## V$_{3}$NiGe$_{2}$Si$_{2}$ [Pmm2]
MACE-MPA-0 (machine-learned potential) results
volume: 13.5 Å³/atom

## C$_{10}$H$_{16}$N$_{4}$O$_{4}$ [P2$_{1}$/c], pressure: 1 GPa
HSE06+D3(BJ) results
volume: 8.8 Å³/atom
measured: C10H16N4O4 (P21/c) at ambient pressure: volume = 8.65 Å³/atom (100 K, diffraction)